Computed values

According to hybrid DFT (HSE06), Cs₃TeO₃F₃ (R3) has a calculated smallest direct gap of 4.781 eV.
At the HSEsol level, ordered Si₀.₅Ge₀.₅ (P4₃22) (+2.4% strain along [001], no Poisson relaxation) shows a calculated smallest direct gap of 0.949 eV.
According to OFR2, YRuIr (Imma) (biaxially strained by -3% in the (001) plane) has a density of states within about 0.2 eV of the Fermi level of 0.921 states/eV per atom.
According to mTASK, LaAlS₂ (P2₁/m) has a mean electron mass of 0.54 m_e.
According to HISS, TaVSn₂ (I4mm) (external pressure of 3 GPa) has a calculated band gap of 0.00 eV.
According to DFT (PBEsol), CdZn₃Se₂Te₂ (Cm) (biaxially strained by +3.6% in the (001) plane) (remark: without LO-TO splitting) has a top optical phonon of 197 cm-1.
At the DFT (PBEsol) level, HfZrNb₂Ge₂ (I4mm) (remark: without LO-TO splitting) shows a top optical phonon of 292 cm-1.
At the HSE12 level, rhombohedral LaFeO3 (R-3c) shows a net moment of 1.00 μB/atom. When LaFeO3 (orthorhombic perovskite, Pnma) is measured, the saturation moment per atom is 0.0088 μB (single crystal, in a saturating field, weak ferromagnetic moment of canted antiferromagnet).
At the rSCAN level, AgCuSb (F-43m) shows a volume of 19.5 Å³/atom.
According to hybrid DFT (HSE06), baddeleyite-type NbNO (P21/c) has a calculated smallest direct gap of 2.934 eV. In the lab, NbNO (P21/c) shows a band gap of 2.1 eV (film).
At the vdW-DF3-opt1 level, cubic zirconium trialuminide (external pressure of 12 GPa) shows a volume of 15.4 Å³/atom. When ZrAl3 (I4/mmm) at ambient pressure is measured, the volume is 17.26 Å³/atom (diffraction).
According to DFT (PBEsol), MgSc₂Pd₃ (P4/mmm) (external pressure of 5 GPa) (remark: doubtful) has a density of states within about 0.2 eV of the Fermi level of 0.479 states/eV per atom.